Relaxed structures from a DFT study of interstitial Au in As2Se3 (P21/c)

They can include metastable forms and reference structures, such as a clean host or a free molecule. Learned potentials proposed many of the starting structures, and made any amorphous part.

A periodic cell (As24AuSe36, net moment 1 μB), relaxed in HSE06:
61
Lattice="0 9.9959 0 0.1042 0 12.0943 12.9675 0 0.0064" pbc="T T T"
As 3.786 6.808 0.107
As 8.014 6.812 0.085
As 12.458 6.9 0.059
Se 4.434 8.839 1.172
Se 8.681 8.836 1.171
Se 0.1 8.873 1.212
Se 2.136 2.105 1.323
Se 6.274 2.026 1.468
Se 10.511 1.966 1.517
Se 10.746 6.06 1.62
Se 6.538 5.944 1.802
Se 2.243 5.955 1.774
As 1.678 8.028 2.834
As 5.97 8.034 2.838
As 10.255 8.11 2.841
Au 12.235 4.62 2.953
As 9.086 2.926 3.228
As 4.895 3.021 3.204
As 0.888 2.835 3.305
Se 8.526 0.842 4.244
Se 4.333 0.913 4.209
Se 12.916 0.797 4.488
Se 0.31 7.005 4.548
Se 4.584 7.024 4.555
Se 8.943 7.033 4.557
Se 2.308 3.827 4.935
Se 6.456 3.772 4.88
Se 10.589 3.724 4.953
As 7.042 1.728 5.955
As 11.363 1.699 6.036
As 2.896 1.762 5.97
As 5.972 8.231 6.154
As 10.345 8.223 6.172
As 1.665 8.281 6.156
Se 2.265 6.226 7.237
Se 6.639 6.204 7.212
Se 10.987 6.188 7.231
Se 8.455 2.933 7.533
Se 4.295 2.983 7.544
Se 12.758 2.987 7.56
Se 0.126 9.099 7.828
Se 4.452 9.068 7.84
Se 8.808 9.073 7.849
As 3.851 6.971 8.874
As 8.189 6.992 8.869
As 12.561 6.997 8.863
As 2.84 2.025 9.221
As 7.082 1.947 9.27
As 11.429 2.022 9.328
Se 2.279 4.15 10.171
Se 6.543 4.058 10.261
Se 10.819 4.106 10.348
Se 2.5 8.008 10.601
Se 6.776 8.022 10.557
Se 11.177 8.064 10.558
Se 4.36 1.223 10.903
Se 8.67 1.184 10.913
Se 13.055 1.284 10.935
As 0.792 3.33 11.938
As 9.275 3.207 11.994
As 5.003 3.258 11.959

A periodic cell (As24AuSe36, charge -1), relaxed in HSE06 with forces of up to 0.19 eV/Å left:
61
Lattice="0 9.9959 0 0.1042 0 12.0943 12.9675 0 0.0064" pbc="T T T"
As 3.761 6.9 0.093
As 7.966 6.902 0.092
As 12.371 6.95 0.053
Se 4.375 8.916 1.205
Se 8.624 8.905 1.228
Se 2.23 2.222 1.349
Se 0.016 8.891 1.262
Se 10.563 1.928 1.491
Se 6.266 2.128 1.468
Se 10.636 6.106 1.593
Se 2.236 5.964 1.734
Se 6.483 5.995 1.787
Au 12.467 4.787 2.529
As 5.916 8.076 2.846
As 1.583 7.989 2.862
As 10.203 8.115 2.876
As 0.717 2.776 3.168
As 4.883 3.087 3.217
As 9.317 2.927 3.308
Se 4.313 0.962 4.173
Se 8.585 0.858 4.26
Se 0.274 6.853 4.549
Se 4.541 7.039 4.549
Se 8.905 7.006 4.582
Se 0.247 0.432 4.837
Se 2.102 3.759 4.839
Se 6.492 3.792 4.867
Se 10.954 3.515 4.951
As 2.803 1.742 5.92
As 7.084 1.758 5.947
As 11.549 1.47 6.123
As 1.54 8.231 6.142
As 10.364 8.149 6.185
As 5.912 8.249 6.158
Se 6.581 6.226 7.228
Se 2.17 6.136 7.294
Se 10.913 6.099 7.271
Se 8.527 2.939 7.514
Se 4.292 3.016 7.453
Se 12.84 2.915 7.623
Se 4.359 9.058 7.81
Se 8.823 9.059 7.834
Se 12.99 8.964 7.855
As 12.507 6.873 8.908
As 3.754 6.959 8.861
As 8.134 7.016 8.881
As 7.105 2.031 9.248
As 2.902 2.061 9.167
As 11.499 2.015 9.399
Se 2.332 4.179 10.118
Se 6.607 4.137 10.266
Se 10.842 4.106 10.384
Se 11.127 8.092 10.524
Se 2.432 8.037 10.596
Se 6.742 8.105 10.551
Se 8.641 1.206 10.917
Se 4.437 1.273 10.854
Se 0.158 1.348 11.019
As 5.012 3.316 11.92
As 9.298 3.202 12.025
As 0.893 3.42 11.956

A periodic cell (As24AuSe36, charge +3), relaxed in DD-RSH-CAM:
61
Lattice="0 9.9959 0 0.1042 0 12.0943 12.9675 0 0.0064" pbc="T T T"
Au 2.171 0.013 0.014
As 8.23 6.729 0.23
As 12.628 6.878 0.155
As 4.002 6.687 0.281
Se 4.708 8.76 1.218
Se 8.809 8.816 1.213
Se 1.81 2.149 1.319
Se 10.473 2.123 1.438
Se 0.342 8.914 1.354
Se 6.114 2.028 1.48
Se 2.435 5.909 1.948
Se 6.723 5.89 1.933
Se 11.169 6.107 1.907
As 6.223 8.005 2.94
As 10.375 8.158 2.903
As 1.995 7.996 3.001
As 4.723 3.033 3.208
As 9.145 3.115 3.188
As 0.19 3.011 3.311
Se 12.789 0.84 4.219
Se 4.094 0.929 4.166
Se 8.586 1.017 4.183
Se 4.718 7.056 4.601
Se 9.083 7.064 4.623
Se 0.488 7.116 4.651
Se 10.912 3.806 4.754
Se 1.849 3.796 4.851
Se 6.262 3.786 4.889
As 2.553 1.731 5.836
As 6.997 1.745 5.859
As 11.313 1.743 5.925
As 6.099 8.27 6.203
As 1.89 8.288 6.284
As 10.418 8.273 6.263
Se 11.145 6.233 7.242
Se 2.596 6.226 7.274
Se 6.497 6.206 7.372
Se 3.954 2.902 7.47
Se 8.329 2.948 7.504
Se 12.692 2.957 7.525
Se 8.828 8.991 7.942
Se 4.623 9.172 7.91
Se 0.347 9.083 7.956
As 4.253 7.004 8.819
As 8.259 6.899 8.941
As 12.686 6.981 8.925
As 2.449 2.022 9.12
As 7.039 1.859 9.228
As 11.191 2.006 9.186
Se 6.242 3.908 10.225
Se 2.008 4.108 10.174
Se 10.68 4.111 10.203
Se 6.939 7.89 10.695
Se 11.296 7.987 10.654
Se 4.104 1.106 10.766
Se 2.633 7.867 10.809
Se 8.607 1.2 10.916
Se 12.703 1.254 10.912
As 0.445 3.326 11.842
As 9.171 3.287 11.911
As 4.784 3.139 11.979

A periodic cell (As24AuSe36, charge +2, net moment 1 μB), relaxed in DD-RSH-CAM:
61
Lattice="0 9.9959 0 0.1042 0 12.0943 12.9675 0 0.0064" pbc="T T T"
Au 2.171 0.01 0.015
As 8.23 6.739 0.212
As 12.593 6.849 0.177
As 4.011 6.649 0.274
Se 4.673 8.742 1.205
Se 8.818 8.821 1.202
Se 0.3 8.882 1.338
Se 1.788 2.268 1.394
Se 6.119 2.037 1.475
Se 10.482 2.131 1.459
Se 2.42 5.929 1.946
Se 6.745 5.914 1.942
Se 11.125 6.077 1.919
As 6.195 8.02 2.943
As 10.377 8.148 2.898
As 1.937 8.017 2.987
As 4.737 3.052 3.204
As 9.107 3.109 3.196
As 0.283 3.08 3.257
Se 4.104 0.947 4.154
Se 12.801 0.924 4.173
Se 8.544 0.995 4.169
Se 4.729 7.056 4.62
Se 9.067 7.083 4.622
Se 0.467 7.108 4.654
Se 10.731 3.836 4.841
Se 1.902 3.819 4.861
Se 6.285 3.79 4.884
As 2.572 1.747 5.836
As 6.991 1.74 5.864
As 11.299 1.767 5.887
As 6.112 8.247 6.243
As 1.869 8.269 6.289
As 10.42 8.274 6.266
Se 11.127 6.224 7.246
Se 2.542 6.196 7.262
Se 6.679 6.178 7.288
Se 3.976 2.908 7.47
Se 8.346 2.931 7.508
Se 12.681 2.958 7.509
Se 8.866 9.019 7.961
Se 0.339 9.071 7.971
Se 4.611 9.09 7.957
As 4.16 6.935 8.867
As 8.303 6.905 8.934
As 12.675 6.964 8.925
As 2.506 1.998 9.137
As 7.031 1.866 9.229
As 11.218 1.993 9.187
Se 6.289 3.938 10.212
Se 2.023 4.088 10.177
Se 10.664 4.097 10.189
Se 2.655 7.748 10.729
Se 6.929 7.882 10.672
Se 11.293 7.978 10.655
Se 4.145 1.135 10.785
Se 8.592 1.198 10.925
Se 12.739 1.271 10.925
As 0.433 3.365 11.848
As 9.18 3.276 11.922
As 4.819 3.168 11.953

A periodic cell (As24AuSe36, charge +1), relaxed in DD-RSH-CAM with forces of up to 0.11 eV/Å left:
61
Lattice="0 9.9959 0 0.1042 0 12.0943 12.9675 0 0.0064" pbc="T T T"
As 12.47 6.936 0.043
As 3.802 6.793 0.113
As 7.999 6.815 0.075
Se 4.442 8.816 1.184
Se 8.638 8.844 1.163
Se 0.119 8.895 1.206
Se 2.032 2.044 1.431
Se 6.293 2.004 1.473
Se 10.524 1.995 1.514
Se 10.735 6.108 1.582
Se 6.537 5.937 1.798
Se 2.242 5.968 1.774
As 1.706 8.051 2.819
As 10.215 8.125 2.825
As 5.978 8.016 2.853
Au 12.108 4.69 3.037
As 9.052 2.925 3.204
As 4.926 3.008 3.203
As 0.863 2.97 3.291
Se 8.54 0.837 4.235
Se 4.358 0.91 4.231
Se 12.98 0.967 4.256
Se 0.31 7.08 4.542
Se 4.592 6.995 4.562
Se 8.927 7.03 4.551
Se 2.329 3.788 4.948
Se 6.465 3.76 4.89
Se 10.519 3.769 4.966
As 11.447 1.776 5.944
As 2.903 1.726 5.986
As 7.058 1.714 5.952
As 1.726 8.243 6.172
As 5.992 8.192 6.156
As 10.315 8.232 6.164
Se 2.294 6.201 7.243
Se 6.648 6.166 7.218
Se 10.983 6.211 7.225
Se 8.469 2.909 7.54
Se 12.798 3 7.54
Se 4.25 2.956 7.592
Se 0.185 9.106 7.824
Se 8.786 9.068 7.845
Se 4.484 9.038 7.856
As 12.562 7.023 8.849
As 3.883 6.958 8.887
As 8.179 6.988 8.876
As 7.106 1.918 9.277
As 2.801 1.984 9.28
As 11.445 1.993 9.289
Se 6.535 4.03 10.256
Se 2.218 4.1 10.255
Se 10.861 4.077 10.318
Se 11.192 8.098 10.539
Se 2.525 8.003 10.605
Se 6.757 8.023 10.553
Se 8.705 1.181 10.912
Se 13.023 1.226 10.937
Se 4.314 1.207 10.974
As 5.026 3.249 11.974
As 9.294 3.22 11.968
As 0.7 3.278 11.952

A periodic cell (As24AuSe36, net moment 1 μB), relaxed in DD-RSH-CAM:
61
Lattice="0 9.9959 0 0.1042 0 12.0943 12.9675 0 0.0064" pbc="T T T"
As 3.783 6.808 0.107
As 8.011 6.821 0.083
As 12.452 6.906 0.056
Se 4.432 8.838 1.173
Se 8.666 8.846 1.173
Se 0.1 8.876 1.212
Se 2.124 2.088 1.344
Se 6.275 2.022 1.467
Se 10.515 1.968 1.519
Se 10.733 6.073 1.61
Se 6.539 5.944 1.799
Se 2.244 5.957 1.778
As 1.678 8.033 2.834
As 5.967 8.03 2.837
As 10.245 8.117 2.834
Au 12.235 4.638 2.957
As 9.086 2.923 3.23
As 4.899 3.018 3.203
As 0.89 2.841 3.31
Se 8.523 0.839 4.244
Se 4.34 0.91 4.213
Se 12.938 0.807 4.479
Se 0.31 7.018 4.55
Se 4.584 7.018 4.554
Se 8.944 7.031 4.554
Se 2.318 3.822 4.933
Se 6.458 3.771 4.879
Se 10.587 3.718 4.959
As 7.041 1.728 5.955
As 11.375 1.696 6.031
As 2.902 1.753 5.974
As 5.969 8.229 6.153
As 10.345 8.222 6.169
As 1.674 8.28 6.161
Se 2.26 6.218 7.243
Se 6.637 6.203 7.212
Se 10.988 6.189 7.229
Se 8.453 2.932 7.534
Se 4.294 2.985 7.546
Se 12.763 2.987 7.557
Se 0.132 9.1 7.825
Se 4.445 9.064 7.834
Se 8.808 9.072 7.846
As 3.847 6.964 8.874
As 8.185 6.993 8.868
As 12.56 6.998 8.861
As 2.84 2.028 9.223
As 7.084 1.944 9.272
As 11.433 2.023 9.326
Se 2.276 4.15 10.179
Se 6.542 4.054 10.262
Se 10.825 4.105 10.347
Se 2.5 8.007 10.599
Se 6.772 8.028 10.553
Se 11.179 8.071 10.553
Se 4.354 1.223 10.908
Se 8.675 1.183 10.91
Se 13.055 1.278 10.933
As 0.792 3.318 11.944
As 9.28 3.206 11.992
As 5.005 3.256 11.96

A periodic cell (As24AuSe36, charge -1), relaxed in DD-RSH-CAM with forces of up to 0.18 eV/Å left:
61
Lattice="0 9.9959 0 0.1042 0 12.0943 12.9675 0 0.0064" pbc="T T T"
As 3.76 6.904 0.094
As 7.965 6.91 0.093
As 12.364 6.955 0.052
Se 4.374 8.919 1.206
Se 8.614 8.913 1.23
Se 0.016 8.893 1.262
Se 2.23 2.207 1.352
Se 10.562 1.928 1.491
Se 6.265 2.127 1.468
Se 10.627 6.113 1.588
Se 2.24 5.967 1.737
Se 6.482 5.998 1.786
Au 12.47 4.785 2.534
As 5.915 8.076 2.845
As 1.583 7.992 2.862
As 10.195 8.117 2.871
As 0.727 2.762 3.171
As 4.885 3.087 3.217
As 9.316 2.925 3.308
Se 4.317 0.961 4.173
Se 8.583 0.858 4.26
Se 4.542 7.037 4.549
Se 0.278 6.862 4.554
Se 8.905 7.005 4.581
Se 0.256 0.439 4.838
Se 2.103 3.752 4.839
Se 6.492 3.793 4.866
Se 10.951 3.514 4.952
As 2.811 1.738 5.923
As 7.083 1.759 5.946
As 11.551 1.471 6.122
As 1.545 8.234 6.146
As 10.363 8.148 6.184
As 5.912 8.248 6.157
Se 6.58 6.226 7.229
Se 2.167 6.137 7.297
Se 10.913 6.098 7.272
Se 8.525 2.94 7.514
Se 4.294 3.02 7.452
Se 12.84 2.915 7.622
Se 4.357 9.056 7.807
Se 8.824 9.056 7.834
Se 12.989 8.964 7.852
As 12.506 6.873 8.908
As 3.753 6.957 8.862
As 8.13 7.016 8.883
As 7.106 2.03 9.247
As 2.905 2.062 9.164
As 11.501 2.017 9.399
Se 2.332 4.178 10.116
Se 6.606 4.135 10.266
Se 10.841 4.106 10.385
Se 11.127 8.095 10.522
Se 2.432 8.038 10.596
Se 6.74 8.109 10.55
Se 8.641 1.204 10.915
Se 4.436 1.273 10.853
Se 0.159 1.345 11.017
As 5.013 3.315 11.92
As 9.297 3.199 12.023
As 0.9 3.412 11.957
